DFT results

Calculations on BaLaFe<sub>3</sub>O<sub>7</sub> (P2<sub>1</sub>) with r2SCAN+U yield a maximum local moment m<sub>max</sub> of 3.72 Bohr magnetons, a μ<sub>0M</sub> of 0.00 T and an energy advantage of parallel spin alignment over the best alternative arrangement of -171 meV per magnetic atom.
Calculations on In<sub>2</sub>Ge<sub>3</sub>N<sub>4</sub> (R-3m) with r²SCAN yield a net magnetic moment μ of 0.0 μ_B/atom.
With r2SCAN+U, we obtain for Zn<sub>2</sub>FeScO<sub>5</sub> (P6<sub>3</sub>mc) a theoretical E<sub>g</sub> (direct) of 1.91 eV.
Calculations on LaMnFeCrN<sub>4</sub> (P3<sub>1</sub>) with r²SCAN yield a maximum local moment m<sub>max</sub> of 3.38 Bohr magnetons, a μ<sub>0M</sub> of 0.23 T and a magnitude of the spin polarisation P at the Fermi energy of 100 %.
Calculations on Be<sub>2</sub>GeON<sub>2</sub> (C2) with r²SCAN yield a volume per atom of 9 Å^3/atom.
With r²SCAN, we obtain for GeMoO<sub>4</sub> (P-1) a theoretical E<sub>g</sub> (direct) of 0.53 eV.
With r²SCAN, we obtain for Cu2Hf2O5 (Immm) a theoretical bandgap energy of 1.3 eV.
With r2SCAN+U, we obtain for Al<sub>4</sub>Mo<sub>6</sub>O<sub>15</sub> (R-3c) a K<sub>0</sub> of 217 GPa.
With r2SCAN+U+rVV10, we obtain for BiV<sub>3</sub>O<sub>6</sub> (Pna2<sub>1</sub>) a maximum local moment m<sub>max</sub> of 1.54 Bohr magnetons, a μ<sub>0M</sub> of 0.00 T and an energy advantage of parallel spin alignment over the best alternative arrangement of -7 meV per magnetic atom.
Calculations on the (10-11) surface of Na2MgMn2P2F2 (P-3m1) with r²SCAN yield a surface energy γ of 0.7 J m-2.
Calculations on Fe5NiRh3Ga (Amm2) (double counting: fixed, bands: pbesol, kelvin: 600) with PBEsol+DMFT at 600 K with a fixed double counting yield a minimum of the magnetic-ion character at the VBM and at the CBM (DMFT, 0 if gapless or if the gap is set by a wide band) of 0.00 % and a mean persistent Fe moment (DMFT) of 2.55 Bohr magnetons.
With r²SCAN, we obtain for Ta<sub>2</sub>Se<sub>3</sub> (P2<sub>1</sub>/m) a net magnetic moment μ of 0.0 μ_B/atom.
Calculations on In21Ti19N40 (P3) (no spin) with r²SCAN yield a theoretical bandgap energy of 0.0 eV.
With r²SCAN, we obtain for Ti<sub>3</sub>N<sub>4</sub> (Cmcm) a density of 4.86 g/cm3, an atomization energy per atom of 6.34 eV/atom and a DOS at the Fermi level of 0.053 per eV per atom.
With DFT-LDA, we obtain for Nb<sub>4</sub>C<sub>3</sub>N (R-3m) a volume per atom of 11 Å^3/atom.
With r²SCAN, we obtain for Ba3FeTiN4 (Pnna) (remark: the magnetic order is undecided) a maximum local moment m<sub>max</sub> of 3.12 Bohr magnetons, a μ<sub>0M</sub> of 0.28 T and an energy advantage of parallel spin alignment over the best alternative arrangement of 0.0 meV per magnetic atom.
Calculations on La<sub>2</sub>YRhO<sub>6</sub> (Pmc2<sub>1</sub>) with r²SCAN yield a density of 6.73 g/cm3, a formation energy with respect to competing phases of 31 meV/atom and an atomization energy per atom of 6.50 eV/atom.
Calculations on Co<sub>2</sub>Ni (Fd-3m) with r²SCAN (remark: not an altermagnet) yield a current spin polarization along the optimal direction of 0.00 %, a maximal altermagnetic spin-splitting energy of 0.00 eV and a mean altermagnetic band splitting of 0.000 eV.
With PBE0, we obtain for Sr<sub>2</sub>CuTaO<sub>6</sub> (R-3) a formation enthalpy of -2.4 eV/atom.
With HSE, we obtain for CoO (Cccm) a theoretical bandgap energy of 1.9 eV.
With r2SCAN+U, we obtain for LiBeTiF<sub>7</sub> (Cm) a formation enthalpy of -3.5 eV/atom.
With GGA-PBEsol, we obtain for Ni<sub>2</sub>MnGa (I4/mmm) a formation enthalpy of -0.3 eV/atom. As measured, Ni2MnGa (Fm-3m) has a formation enthalpy of -119.2 kJ/mol (298 K, direct reaction calorimetry).
Calculations on YCoSi (P4/nmm) with r²SCAN yield a K<sub>0</sub> of 96 GPa.
Calculations on CaTiSe<sub>2</sub> (R-3m) with r²SCAN yield a volume per atom of 22 Å^3/atom.